MgVO3 (P-1), (101)-oriented surface, on: anion | DFT-r2SCAN | adsorption energy of H on an anion: -0.28 eV
chalcopyrite ZnGeP2 | DFT-r2SCAN | electronic permittivity by r2SCAN: 10.56; vs experiment: electronic permittivity = 10.07 (chalcopyrite)
V2TcRu (Fm-3m) | DFT-r2SCAN | density: 9.27 g/cm³ | energy above competing phases: 5 meV/atom | cohesive energy: 5.86 eV/atom | states at Fermi level: 0.82 per eV per atom
LuBi2O4Br (P4/mmm) | DFT-HSE06 | calculated band gap: 2.38 eV
rock-salt ThN (Fm-3m) | DFT-PBEsol | bulk modulus: 193 GPa; vs experiment: bulk modulus = 175 GPa (high-pressure X-ray diffraction)
Ti5MoN6 (C2/m) | DFT-r2SCAN (remark: 100% if the elements aren't told apart) | share of the equilibrium shape on its main form of face: 66 %
CdAu2GeTe2S2 (C2) | r2SCAN+rVV10 | density: 7.16 g/cm³ | energy above competing phases: 131 meV/atom | cohesive energy: 3.18 eV/atom
Li2NiSn3O8 (R-3m), V_{O}⁰ defect | r2SCAN+U | change of the net moment by a vacancy: 0.00 μB
Ge5Te6 (R-3m), (01-18) surface | DFT-r2SCAN (remark: on (01−18), next to Ge and Te) | energy of H2's fragments side by side in r2SCAN: 0.62 eV
ZnHfO3 (R-3c) | PBE0 | net magnetic moment: 0.00 μB/atom
Cu3RuO6 (R-3), (12-32)-oriented surface | DFT-r2SCAN | adsorption energy of H2O by r2SCAN: -0.89 eV | adsorption energy of NH3 by r2SCAN: -1.36 eV | adsorption energy of H2O less that of NH3 by r2SCAN: 0.47 eV
K2Ti4O9 (C2/m) | DFT-r2SCAN | density: 3.44 g/cm³ | energy above competing phases: 0 meV/atom | cohesive energy: 6.18 eV/atom
Hf2Rh3In2 (R-3m), (0001)-oriented surface | DFT-r2SCAN | work function: 4.34 eV
Cs2SiSe4 (C2/m) | DFT-HSE06 | calculated least direct gap: 2.97 eV
CaPd2Ag (I4/mmm), V_{Pd}⁰ defect | r2SCAN with the RPA's correction | energy of a vacancy of Pd with the RPA's correction: 1.04 eV
hexagonal GdPdAl, V_{Al}⁰ defect, Al-rich chemical potentials | DFT-r2SCAN | formation energy: 2.00 eV
Er2Ni2Al (Immm) | DFT-r2SCAN | density: 8.84 g/cm³ | energy above competing phases: -10 meV/atom | states at Fermi level: 0.54 per eV per atom
ordered TlSe0.5S0.5 (Fmmm) | DFT-r2SCAN | density: 7.67 g/cm³ | energy above competing phases: 10 meV/atom | cohesive energy: 2.75 eV/atom
SrCu2GeSe4 (Ama2) | DFT-r2SCAN | formation energy: -0.81 eV/atom
DyIr3B2 (P6/mmm) | DFT-r2SCAN | bulk modulus: 266 GPa
cavoite (CaV3O7) | r2SCAN+U | volume: 13.0 Å³/atom; vs experiment: volume = 12.98 Å³/atom (137 K, diffraction)
Bi2CoO6 (P321) | r2SCAN, with faces that a learned potential relaxed and DFT didn't | formation energy of a 5 nm particle, from slabs that a learned potential relaxed and DFT didn't: -0.987 eV per atom
Cu4FeS4 (I-42m) | DFT-r2SCAN | net magnetic moment: 0.44 μB/atom
Mg2Hg2Te3Se (C2) | the study of doping limits (r2SCAN+rVV10, against HSE06's band edges) | n-type doping limit below the conduction-band bottom: -0.008 eV | p-type doping limit above the valence-band top: 0.24 eV